First-principles data

[DFT (r2SCAN)] NaPt3Si2 (No. 44): calculated E_g = 0.00 eV
[DFT (r2SCAN)] TmPd2Si (No. 62) (remark: 4f levels left out): calculated E_g = 0.00 eV
[DD-r2SCANH with spin-orbit coupling] Sr2PbO4 (No. 55): calculated E_g = 3.49 eV; vs measured: band gap = 1.75 eV (orthorhombic Pbam, powder, 300 K, UV-Vis diffuse reflectance)
[r2SCAN+rVV10] La3GaO (No. 221): calculated E_g = 0.00 eV
[DFT (LDA)] Y8C3O2 (C2/m): calculated E_g = 0.00 eV
[vdW-DF-cx] hexagonal Ge2Sb2Te5 (P-3m1) (remark: without spin-orbit coupling): calculated E_g = 0.13 eV; vs measured: optical gap = 0.5 eV (hexagonal)
[HSE06+D3] As2Se3 (P21/c): calculated E_g = 1.69 eV; vs measured: band gap = 2.1 eV (crystalline)
[hybrid DFT (HSE06)] Ba24Zr5VO36 (No. 2): calculated E_g = 3.00 eV
[DFT (r2SCAN)] Sr4RhSn11O16 (No. 1): calculated E_g = 0.81 eV
[QSGW] alpha-LiGaO2: calculated E_g = 8.16 eV; vs measured: LiGaO2 (orthorhombic, Pna21): band gap = 5.6 eV
[DFT (r2SCAN)] Sr2Ho3Te6 (C2/m) (remark: 4f levels left out): calculated E_g = 0.00 eV
[hybrid DFT (HSE06)] thortveitite-type Sc2Ge2O7 (C2/m): calculated E_g = 6.36 eV
[hybrid DFT (HSE06)] Bi16CrTi15O56 (P-1): calculated E_g = 1.96 eV
[DFT (r2SCAN)] Ir5Pd (No. 65): calculated E_g = 0.00 eV
[hybrid DFT (HSE06)] CaZn2As2 (No. 164): calculated E_g = 1.28 eV
[hybrid DFT (HSE06)] PbAl2S4 (No. 66): calculated E_g = 3.48 eV
[r2SCAN+rVV10] WIn15Sb8P8 (No. 5): calculated E_g = 0.00 eV
[r2SCAN+rVV10] Sr3V2O8 (R-3m): calculated E_g = 4.10 eV; vs measured: band gap = 3.45 eV (powder, 295 K, UV-visible diffuse reflectance)
[hybrid DFT (HSE06)] Ag3VO4 (I-42m): calculated E_g = 2.02 eV
[GW (G₀W₀@r2SCAN)] HgCd7Zn8Te12Se4 (No. 1), start: r²SCAN: calculated E_g = 1.91 eV
[HSE06+D3] Cu2CdSnTe3S (Cm): calculated E_g = 0.89 eV
[HSEsol] HgCdTe2 (P-4m2): calculated E_g = 0.67 eV
[HSEsol] Mg8Sn8Sb15O (C2): calculated E_g = 0.00 eV
[DFT (r2SCAN)] L10 PdHg: calculated E_g = 0.00 eV